First-principles data

PBE+D3(BJ) gives BiSbSe2Te (space group R-3m) a volume of 29 Å³ per atom.

GGA-PBEsol predicts that InBAl$_{2}$N$_{4}$ (space group Pm) has a volume of 10 Å³ per atom.

GGA-PBE gives Cd2Zn2S3Te (space group Pm) a volume of 25 Å³ per atom.

GGA-PBE predicts that ordered In$_{0.5}$Ga$_{0.5}$Bi (space group P4$_{2}$/nmc) has a volume of 29 Å³ per atom.

LDA gives NiZnInSb (nickel zinc indium antimonide) (space group P3m1) a volume of 18 Å³ per atom.

GGA-PBEsol gives cadmium tin phosphide chalcopyrite a volume of 25 Å³ per atom.

GGA-PBE gives Ge$_{2}$BiSbTe$_{5}$ (space group Cm) a volume of 33 Å³ per atom.

GGA-PBEsol predicts that SrCaCd4Sb4 (space group C2/m) has a volume of 29 Å³ per atom.

PET-OMat-S (machine-learned potential) predicts that intermetallic Al$_{3}$Ni$_{2}$ (space group R$\bar{3}$m) has a volume of 13 Å³ per atom.

GGA-PBE gives AlInGaTe$_{2}$S$_{2}$ (space group Pm) a volume of 28 Å³ per atom.

MACE-MPA-0 (machine-learned potential) gives calcium diantimonide (space group Cmcm) a volume of 29 Å³ per atom.

r²SCAN gives trirutile cobalt tantalate a volume of 11 Å³ per atom. Experimentally, CoTa2O6 (P42/mnm) has a volume of 11.43 Å³/atom (diffraction).